Calculated properties

wolframite-type nickel molybdate, at 20 GPa; mBJ; largest spin moment on one atom 1.735 μB; vs measured: NiMoO4 (C2/m) at ambient pressure: ordered moment 1.62 μB (for Ni, 1.5 K, neutron powder diffraction)